According to r²SCAN, LaBiAl₂O₆ in No. 121 (uniaxial strain ε = -1.5% along [001]) has a unit-cell parameter a of 5.351 Å, a unit cell dimension c of 7.502 Å, a density of 7.698 g/cm^3, a ⟨dNN⟩ of 2.011 Å, a min. La–1NN distance of 2.504 Å and a longest center-to-vertex distance in the La coordination polyhedron of 2.840 Å. According to r²SCAN, Ag₅In₄Sn in No. 8 has a unit-cell parameter a of 19.44 Å, a cell length b of 3.089 Å, a unit cell dimension c of 7.196 Å, a density of 8.594 g/cm^3, a ⟨dNN⟩ of 2.899 Å and a conventional-cell β of 92.01 degrees. According to PBEsol, Ti₃Nb₃Al₂C₄ in No. 156 has a unit-cell parameter a of 3.075 Å, a unit cell dimension c of 18.64 Å, a density of 5.704 g/cm^3, a ⟨dNN⟩ of 2.251 Å, a min. C–1NN distance of 2.068 Å and a longest center-to-vertex distance in the C coordination polyhedron of 2.197 Å. At the PBE level, MgCdTi₂O₆ in No. 146 shows a unit-cell parameter a of 5.211 Å, a unit cell dimension c of 14.44 Å, a density of 4.818 g/cm^3, a ⟨dNN⟩ of 1.941 Å, a min. Cd–1NN distance of 2.224 Å and a longest center-to-vertex distance in the Cd coordination polyhedron of 2.438 Å. According to PBE, Mg₂CdZnO₄ in No. 123 (uniaxial strain ε = +2% along [110]) has a unit-cell parameter a of 4.495 Å, a unit cell dimension c of 4.419 Å, a density of 5.403 g/cm^3, a ⟨dNN⟩ of 2.209 Å, a min. Zn–1NN distance of 2.209 Å and a longest center-to-vertex distance in the Zn coordination polyhedron of 2.247 Å. At the PBE level, ZrTa₂W₃C₆ in No. 8 (uniaxial strain ε = +0.8% along [010]) shows a unit-cell parameter a of 16.33 Å, a cell length b of 3.171 Å, a unit cell dimension c of 5.468 Å, a density of 13.35 g/cm^3, a ⟨dNN⟩ of 2.171 Å and a min. C–1NN distance of 2.101 Å. At the rev-vdW-DF2 level, MoVS₄ in No. 187 (uniaxial strain ε = -2% along [11̄00]) shows a unit-cell parameter a of 3.121 Å, a unit cell dimension c of 12.11 Å, a density of 4.418 g/cm^3, a ⟨dNN⟩ of 2.363 Å, a min. V–1NN distance of 2.335 Å and a longest center-to-vertex distance in the V coordination polyhedron of 2.351 Å. According to r²SCAN, hcp Ir (+2% equibiaxial strain in (0001)) has a unit-cell parameter a of 2.790 Å, a unit cell dimension c of 4.364 Å, a density of 21.69 g/cm^3, a ⟨dNN⟩ of 2.712 Å, a min. Ir–1NN distance of 2.712 Å and a longest center-to-vertex distance in the Ir coordination polyhedron of 2.790 Å. In the lab, unstrained Ir (fcc, Fm-3m) shows a density of 22420 kg/m³ (290 K). According to PBEsol, rutile SnO₂ (uniaxial strain ε = -2% along [001]) has a unit-cell parameter a of 4.809 Å, a unit cell dimension c of 3.152 Å, a density of 6.866 g/cm^3, a ⟨dNN⟩ of 2.058 Å, a min. Sn–1NN distance of 2.058 Å and a longest center-to-vertex distance in the Sn coordination polyhedron of 2.078 Å. When unstrained SnO2 (P42/mnm) is measured, a = 4.72, c = 3.17 Å and the density is 7 g/cm³ (288 to 298 K). According to PBE, NdCo2GaAl2 in Cmcm has a unit-cell parameter a of 9.814 Å, a cell length b of 7.720 Å and a unit cell dimension c of 5.257 Å. According to PBE, PdTe₂ in No. 164 (at 6 GPa) has a unit-cell parameter a of 4.014 Å, a unit cell dimension c of 4.960 Å, a density of 8.675 g/cm^3, a ⟨dNN⟩ of 2.691 Å, a min. Pd–1NN distance of 2.691 Å and a longest center-to-vertex distance in the Pd coordination polyhedron of 2.691 Å. In experiments on PdTe2 (CdI2 type, P-3m1) at ambient pressure, the density is 8.29 g/cm³ (polycrystal). In experiments on PdTe2 (merenskyite, P-3m1) at ambient pressure, a = 4.037, c = 5.132 Å. According to PBEsol, CaCl2-type CaBr₂ in No. 58 (+2.4% equibiaxial strain in (100)) has a unit-cell parameter a of 6.320 Å, a cell length b of 7.015 Å, a unit cell dimension c of 4.408 Å, a density of 3.397 g/cm^3, a ⟨dNN⟩ of 2.893 Å and a min. Ca–1NN distance of 2.893 Å. In the lab, CaBr2 (Pnnm) shows a = 6.584, b = 6.871, c = 4.342 Å (diffraction, on the paper's own axes). In the lab, unstrained CaBr2 (Pnnm) shows a density of 3.38 g/cm³ (298 K). At the PBE level, Ti₅Fe₄Sb₄ in No. 160 shows a unit-cell parameter a of 4.273 Å and a unit cell dimension c of 41.29 Å. According to PBEsol, γ-CuTi-type TiAg (uniaxial strain ε = +1.5% along [001]) has a unit-cell parameter a of 2.860 Å, a unit cell dimension c of 8.160 Å, a density of 7.750 g/cm^3, a ⟨dNN⟩ of 2.816 Å, a min. Ti–1NN distance of 2.772 Å and a longest center-to-vertex distance in the Ti coordination polyhedron of 2.910 Å. Experimentally, unstrained TiAg (P4/nmm) has a = 2.903 Å. At the rev-vdW-DF2 level, MoSn₂S₃Se₃ in No. 156 (at 0.5 GPa) shows a unit-cell parameter a of 3.613 Å, a unit cell dimension c of 17.69 Å, a density of 5.534 g/cm^3, a ⟨dNN⟩ of 2.594 Å and an avg. NN distance at the Mo site (6 neighbors) of 2.597 Å. According to PBEsol, InNbC₂ in No. 186 (+2.4% equibiaxial strain in (112̄0)) has a unit-cell parameter a of 3.580 Å, a unit cell dimension c of 11.55 Å, a density of 6.142 g/cm^3, a ⟨dNN⟩ of 2.062 Å, a min. C–1NN distance of 1.957 Å and a longest center-to-vertex distance in the C coordination polyhedron of 2.376 Å. At the PBEsol level, Co₂NiCu in No. 44 shows a unit-cell parameter a of 2.466 Å, a cell length b of 8.130 Å, a unit cell dimension c of 4.241 Å, a density of 9.379 g/cm^3, a ⟨dNN⟩ of 2.452 Å and a min. Co–1NN distance of 2.453 Å. At the PBEsol level, spinel MgIn2O4 in Fd-3m (at 10 GPa) shows a unit-cell parameter a of 8.772 Å, a density of 6.257 g/cm^3, a ⟨dNN⟩ of 2.022 Å, a min. In–1NN distance of 2.153 Å, a longest center-to-vertex distance in the In coordination polyhedron of 2.153 Å and a relative volume change of -5.945 %. As measured, MgIn2O4 (H1_1 (spinel type), Fd-3m) at ambient pressure has a = 8.83 Å (diffraction). At the PBEsol level, BaSrHfTiO6 in Pmmm (-1% uniaxial strain along [001]) shows a unit-cell parameter a of 4.060 Å, a cell length b of 5.706 Å, a unit cell dimension c of 5.634 Å, a density of 6.963 g/cm^3, a ⟨dNN⟩ of 2.146 Å and a min. O–1NN distance of 1.947 Å. According to PBEsol, K₂PtC₂ in No. 164 (+3% equibiaxial strain in (112̄0)) has a unit-cell parameter a of 5.170 Å, a unit cell dimension c of 5.338 Å, a density of 4.103 g/cm^3, a ⟨dNN⟩ of 2.113 Å, a min. Pt–1NN distance of 2.025 Å and a longest center-to-vertex distance in the Pt coordination polyhedron of 2.025 Å. Experimentally, unstrained K2PtC2 (P-3m1) has a = 5.094, c = 5.227 Å (4 K, neutron powder diffraction). According to PBE+D3(BJ), Hf₂ZrNbS₈ in No. 164 (-3% equibiaxial strain in (0001)) has a unit-cell parameter a of 3.434 Å, a unit cell dimension c of 23.13 Å, a density of 5.605 g/cm^3, a ⟨dNN⟩ of 2.503 Å, a min. Zr–1NN distance of 2.519 Å and a longest center-to-vertex distance in the Zr coordination polyhedron of 2.519 Å. According to PBE+D3(BJ), Mo₄SSe₇ in No. 8 (+0.8% equibiaxial strain in (100)) has a unit-cell parameter a of 25.88 Å, a cell length b of 3.288 Å, a unit cell dimension c of 5.692 Å, a density of 6.810 g/cm^3, a ⟨dNN⟩ of 2.500 Å and a min. Mo–1NN distance of 2.408 Å. At the PBEsol level, IrCS₄ in No. 14 (uniaxial strain ε = -1.5% along [100]) shows a unit-cell parameter a of 6.833 Å, a cell length b of 5.677 Å, a unit cell dimension c of 5.718 Å, a density of 5.304 g/cm^3, a ⟨dNN⟩ of 1.896 Å and a min. C–1NN distance of 1.570 Å. According to rev-vdW-DF2, In₂Al₄N₅Sb in No. 156 has a unit-cell parameter a of 3.206 Å, a unit cell dimension c of 19.67 Å, a density of 5.021 g/cm^3, a ⟨dNN⟩ of 2.030 Å, a min. Sb–1NN distance of 2.763 Å and a longest center-to-vertex distance in the Sb coordination polyhedron of 2.763 Å.